Calculated properties

Formula & Symmetry & Case & Method & Result & lab value \\
\hline
LiCdInS$_3$ & Cm, No. 8 & - & HSE06+D3 & calculated least direct gap 2.06 eV; density 4.09 g/cm³ & - \\
CuInSe2 & C2/c & - & r2SCAN+rVV10, with faces that a learned potential relaxed and DFT didn't & formation energy of a 5 nm particle, from slabs that a learned potential relaxed and DFT didn't -0.382 eV per atom & - \\
Ti7Nb2N9 & R-3m & neutral N vacancy, N-rich & DFT-r2SCAN & formation energy 2.89 eV & - \\
NiCu$_2$Be$_3$ & P$\bar{3}$m1, No. 164 & - & DFT-r2SCAN & shear modulus 80 GPa; Young's modulus 208 GPa & - \\
Ni$_4$ZnGa$_3$ & Im$\bar{3}$m, No. 229 & - & DFT-r2SCAN & magnetic moment 0.00 μB per atom & - \\
Cd$_4$Ta$_3$SbO$_{14}$(10$\bar{1}$4) & R$\bar{3}$m, No. 166 & - & DFT-r2SCAN & surface energy 1.51 J/m² & - \\
SrNbO3 & I4/mcm & - & DFT-r2SCAN & volume 13.1 Å³ per atom & SrNbO3 (Pnma): volume 13.07 Å³/atom (diffraction) \\
Li2Pt4GeSi & P4/mmm & (001) surface & RPBE & adsorption energy of O by RPBE 0.44 eV; adsorption energy of CO by RPBE -0.26 eV; adsorption energy of O less that of CO by RPBE 0.70 eV & - \\
Ba$_2$HfTaO$_6$ & P6$_3$/mmc, No. 194 & neutral Va$_{\mathrm{O}}$, O-rich & DFT-r2SCAN & formation energy 6.33 eV & - \\
Ta$_4$Rh$_9$Pt$_7$ & P4/mmm, No. 123 & - & DFT-r2SCAN & formation energy -0.58 eV per atom & - \\
Ta$_{41}$Sb$_6$Se$_{10}$ & C2, No. 5 & - & DFT-r2SCAN & density 12.86 g/cm³; energy above competing phases 71 meV/atom; cohesive energy 6.72 eV/atom; states at Fermi level 0.58 per eV per atom & - \\
Sr$_2$Pt$_2$In(110) & C2/c, No. 15 & - & r2SCAN+rVV10 & work function 2.36 eV & - \\